Simulation summary

trigonal U3O8 (P-31m) was studied in PBEsol+U+SOC, where its total magnetic moment per atom equals 0.1 μB/atom.

Cs3RhClF5 (Cm) (on the lattice of Rb3RhClF5) was studied in HSE (remark: doubtful), where its m_e* equals 2.96 m0.

Within r²SCAN, tetragonal Cs3Ag2I (P4/mmm) is found to have a calculated E_gap of 0.5 eV.

tetragonal FeNi5Al2 (I4/mmm) was studied in PBEsol+DMFT, where its max. long-lived d moment (PM state) equals 2.207 μB and its maximum short-time (τ = 0) d-shell moment equals 2.499 μB.

rock-salt VN (at 16 GPa) was studied in DFT-LDA, where its cell volume per atom equals 8 Å³ per atom. In the lab, VN (Fm-3m) at ambient pressure shows a volume of 8.79 Å³/atom (diffraction).

Within PBE0, rhombohedral Ba2LaRuO6 (R-3) is found to have a calculated E_gap of 3.1 eV.

Al2SSe2 (Immm) was studied in SCAN (remark: doubtful: it includes the strain energy of another functional's geometry), where its E_form equals -0.9 eV/atom.

Sb2O2Se (Immm) (at 2 GPa) was studied in optB88-vdW, where its N(E) within ~0.2 eV of E_F equals 0.074 states/eV per atom.

NiAu2InBi (P3m1) was studied in HSE, where its cell volume per atom equals 23 Å³ per atom.

Within GGA-PBEsol, Mn6InGa3Al2 (Cm) is found to have a N(E) within ~0.4 eV of E_F of 0.558 states/eV per atom, a spin polarization ratio near the Fermi energy of -35.36 % and a max. atomic spin moment m_s of 2.501 μB.

Within GGA-PBEsol, tetragonal Ca3Mn2O7 (I4/mmm) (remark: not the ground state) is found to have a total magnetic moment per atom of 0.5 μB/atom.

C6H16O4P2 (P-1) (at 4 GPa) was studied in HSE06+D3, where its cell volume per atom equals 7 Å³ per atom. In experiments on C6H16O4P2 (P-1) at ambient pressure, the volume is 9.21 Å³/atom (294 K, diffraction).

hexagonal EuLiP (P6_3/mmc) was studied in PET-OMat-S (machine-learned potential), where its compression modulus equals 46 GPa.

Within G0W0+BSE, orthorhombic NaHCl2 (Pnnm) (+1.5% [010] uniaxial strain) is found to have a binding energy of the lowest zero-momentum exciton of 0.984 eV, an E_X (lowest bright state) of 7.314 eV and a n at 589 nm including e–h interaction of 1.646.

Within WC, triclinic SrCaGe4O10 (P1) (remark: doubtful: it includes the strain energy of another functional's geometry) is found to have an E_form of -2.1 eV/atom.

Sn7Si2C3 (P3m1) (at 6 GPa) was studied in GGA-PBEsol, where its cell volume per atom equals 19 Å³ per atom.

Within PBEsol+DMFT, cubic Ti15Ru (Pm-3m) is found to have a max. long-lived d moment (PM state) of 0.360 μB, a maximum short-time (τ = 0) d-shell moment of 1.734 μB and a quasiparticle mass enhancement of 1.249.

tetragonal La2Pd3CuGa4 (P-4m2) (-2.4% [100] uniaxial strain) was studied in PBEsol+DMFT, where its max. long-lived d moment (PM state) equals 0.019 μB, its maximum short-time (τ = 0) d-shell moment equals 0.755 μB and its quasiparticle mass enhancement equals 1.005.

Within MS-PBEl, KSmSe2 (R-3m) (on the lattice of KSmTe2) is found to have a calculated E_gap of 0.0 eV.

Within GAM, Ni4InSn2Sb (I4/mmm) is found to have an E_form of 0.3 eV/atom.

cubic MgLa3Fe (Pm-3m) was studied in HSE, where its cell volume per atom equals 31 Å³ per atom.

hexagonal RbVBr3 (P6_3/mmc) (uniaxial [1-100] strain of +1.5%, laterally clamped) was studied in MACE-MPA-0 (machine-learned potential), where its strain energy equals 0.596 meV per atom and its tension-positive uniaxial stress equals 0.375 GPa.

trigonal PbCd2SeTe2 (P3m1) (at 2 GPa) was studied in r²SCAN, where its cell volume per atom equals 35 Å³ per atom.

Within DFT-LDA, tetragonal RbMg4As3 (P4/mmm) is found to have a cell volume per atom of 25 Å³ per atom.

monoclinic Ge2H4O2SSe (Pc) (at 1 GPa) was studied in HSE06+D3, where its cell volume per atom equals 14 Å³ per atom.

Within r²SCAN, Al4NAs3 (Amm2) (at 2 GPa) is found to have a largest Al–ligand distance in the first coordination shell of 2.342 Å and a relative volume change of -2.175 %.

Within r²SCAN, tetragonal BaMg2Ge2 (I4/mmm) is found to have a N(E) within ~0.2 eV of E_F of 0.239 states/eV per atom.

Within PET-OMAD-S (machine-learned potential), TiVRh (P2/c) (+3% biaxial strain in the (001) plane, other dimensions held) is found to have a strain energy of 29.32 meV per atom and a mean in-plane stress σ_∥ (positive = tensile) of 10.49 GPa.

monoclinic C5H13Cl3N2Mg (P2_1) was studied in DFT-LDA, where its m_e* equals 1.10 m0.

tetragonal BaZnSb2 (I4/mmm) (fixed BaZnBi2 cell) was studied in vdW-DF2, where its N(E) within ~0.2 eV of E_F equals 0.214 states/eV per atom.

Within r²SCAN, Ca4MgIn3 (R-3m) is found to have a compression modulus of 35 GPa.

trigonal CsGeO6Cl (P312) (+1.6% [11-20] uniaxial strain) was studied in r²SCAN, where its calculated E_gap equals 2.3 eV.